monoclinic In₂Cd₃GeO₈ [Cm, monoclinic]
functional: HSE06@PBE
calculated smallest direct gap: 1.511 eV

orthorhombic PHF₂ [P2₁2₁2₁, orthorhombic], +2% biaxial strain in the (001) plane
functional: PBE0@PBE
calculated smallest direct gap: 5.147 eV

trigonal ZnBe₃S₂Se₂ [P3m1, trigonal]
functional: HSE06
calculated smallest direct gap: 4.458 eV

monoclinic LaScO₃ (lanthanum scandium oxide) [P2/m, monoclinic]
functional: HSEsol
calculated smallest direct gap: 4.556 eV
measured: LaScO3 (Pnma): band gap 6.0 eV (onset of optical conductivity)

rhombohedral In₄YN₅ [R3̄m, rhombohedral]
functional: PBE
calculated smallest direct gap: 0.567 eV

orthorhombic NbPb₂LaO₆ [Amm2, orthorhombic], +1.5% biaxial strain in the (001) plane
functional: HSE06@PBE
calculated smallest direct gap: 4.369 eV

TiO2 [Fd-3m]
functional: PBEsol
calculated smallest direct gap: 3.328 eV
measured: TiO2 (anatase, I41/amd): smallest direct gap 3.5 eV

Cu2HgSiTe4 [I-4]
functional: mBJ
calculated smallest direct gap: 0.624 eV

monoclinic Ge₂SiN₄ [Cc, monoclinic]
functional: LAK
calculated smallest direct gap: 3.532 eV

alpha-V2O5 [Pmmn], -1.5% biaxial strain in the (100) plane
functional: r2SCAN
calculated smallest direct gap: 2.220 eV
measured: unstrained V2O5 (Pmmn): smallest direct gap 2.3 eV (powder, diffuse reflectance)

GeZr2SnO8 [Amm2], on the lattice of HfZr2SnO8
functional: PBEsol
calculated smallest direct gap: 1.266 eV

Pt₂HfSSe₅, atomically thin sheet, +1% uniaxial strain along a shortest lattice vector
functional: PBE
calculated smallest direct gap: 1.099 eV

cubic TiZrSr₂O₆ [Fm3̄m, cubic], on the lattice of Ba2ZrTiO6
functional: TASK
calculated smallest direct gap: 3.278 eV

orthorhombic Ti₂SiGeO₈ [Imm2, orthorhombic], -3% biaxial strain in the (001) plane
functional: mBJ
calculated smallest direct gap: 2.999 eV

beta-trisilicon tetranitride
functional: LDA
calculated smallest direct gap: 4.402 eV
measured: Si3N4 (c (cubic), Fd-3m): band gap 4.8 eV

PbHgS2 [R3m], at 1.5 GPa
functional: HSE06@PBE
calculated smallest direct gap: 1.793 eV

orthorhombic TlCdI₃ (thallium cadmium triiodide) [Cmcm, orthorhombic]
functional: PBE
calculated smallest direct gap: 2.136 eV

hexagonal Zn₂MgO₃ [P6₃mc, hexagonal]
functional: PBE
calculated smallest direct gap: 1.323 eV
measured: Zn2MgO3 (alloy, P63mc): band gap 3.99 eV (film, optical transmission)

trigonal ordered CdS₀.₅Se₀.₅ [P3m1, trigonal], +3% uniaxial strain along [0001]
functional: HSE06
calculated smallest direct gap: 1.214 eV

rhombohedral Al₃In₄P₃As₄ [R3m, rhombohedral], -0.5% biaxial strain in the (0001) plane
functional: PBE+D3
calculated smallest direct gap: 0.498 eV

BiSbS₃, atomically thin sheet
functional: PBE
calculated smallest direct gap: 1.262 eV

trigonal Ga₂InScO₆ [P3m1, trigonal], at 6 GPa
functional: HSEsol
calculated smallest direct gap: 3.806 eV

6H-carborundum, +2% biaxial strain in the (0001) plane, other dimensions held
functional: LDA
calculated smallest direct gap: 3.077 eV
measured: unstrained SiC (cubic, F-43m): smallest direct gap 6.0 eV (300 K)

trigonal ordered Cd₀.₇₅Zn₀.₂₅S [P3m1, trigonal], on the lattice of Cd3ZnSe4
functional: GLLB-SC
calculated smallest direct gap: 2.164 eV